Computed values

C₁₈H₁₂N₂S₂ in P1̄
functional: rVV10
density: 1.503 g/cc
mean nearest-neighbour distance: 1.191 Å
a: 3.791 Å
unit-cell edge length b: 7.498 Å
unit-cell edge length c: 12.79 Å
average S-site bond length (first coordination sphere): 1.681 Å

CaIr₃RhSr in R3̄m, R3̄m ordered phase, 25% dissimilar pairs
functional: DFT-r2SCAN
density: 12.11 g/cc
mean nearest-neighbour distance: 2.823 Å
a: 5.344 Å
unit-cell edge length c: 26.86 Å

GeLiNaO₆Te in R3
functional: DFT-HSE06
density: 4.584 g/cc
mean nearest-neighbour distance: 1.939 Å
a: 5.058 Å
unit-cell edge length c: 16.00 Å
average of the 6 shortest interatomic distances from the Ge site: 1.906 Å

Pb2GeTe3 in Immm
functional: DFT-r2SCAN
density: 7.492 g/cc
mean nearest-neighbour distance: 3.110 Å
a: 4.467 Å
unit-cell edge length b: 6.368 Å
unit-cell edge length c: 13.55 Å
average of the 6 shortest interatomic distances from the Pb site: 3.234 Å

Bi₄SrZn₅ in P3̄m1
functional: DFT-r2SCAN
density: 7.762 g/cc
mean nearest-neighbour distance: 2.877 Å
a: 4.480 Å
unit-cell edge length c: 15.39 Å
average Zn-site bond length (first coordination sphere): 2.927 Å

CZr₆ in P3̄1m
functional: DFT-r2SCAN
density: 6.238 g/cc
mean nearest-neighbour distance: 2.280 Å
a: 5.716 Å
unit-cell edge length c: 5.262 Å
average Zr-site bond length (first coordination sphere): 2.280 Å

Cr5PtPdNi3 in Amm2
functional: DFT-PBEsol
remark: doubtful
density: 10.25 g/cc
mean nearest-neighbour distance: 2.472 Å
a: 3.753 Å
unit-cell edge length b: 3.569 Å
unit-cell edge length c: 17.84 Å
average of the 12 shortest interatomic distances from the Cr site: 2.568 Å

Ge₂MoNb₂ in P4/mbm
functional: DFT-r2SCAN
density: 8.743 g/cc
mean nearest-neighbour distance: 2.596 Å
a: 6.716 Å
unit-cell edge length c: 3.597 Å
average of the 6 shortest interatomic distances from the Nb site: 2.679 Å

FeMn₃Ni₄ in I4/mmm
functional: DFT-PBEsol
density: 8.127 g/cc
mean nearest-neighbour distance: 2.487 Å
a: 3.796 Å
unit-cell edge length c: 12.92 Å
average of the 12 shortest interatomic distances from the Fe site: 2.552 Å

AuFeRh in P4/nmm
functional: DFT-PBEsol
density: 13.98 g/cc
mean nearest-neighbour distance: 2.616 Å
a: 2.727 Å
unit-cell edge length c: 11.36 Å
average of the 12 shortest interatomic distances from the Au site: 2.808 Å

GaLa₃O₉Y₂ in P3m1
functional: DFT-HSE06
density: 6.259 g/cc
mean nearest-neighbour distance: 2.267 Å
a: 3.750 Å
unit-cell edge length c: 17.60 Å
average of the 4 shortest interatomic distances from the Ga site: 2.114 Å

Ga₂Y in P6/mmm
functional: DFT-PBEsol
density: 6.254 g/cc
mean nearest-neighbour distance: 2.648 Å
a: 4.161 Å
unit-cell edge length c: 4.044 Å
average of the 12 shortest interatomic distances from the Y site: 3.140 Å
experiment: a = 4.197, c = 4.094 Å (polycrystal, powder X-ray diffraction)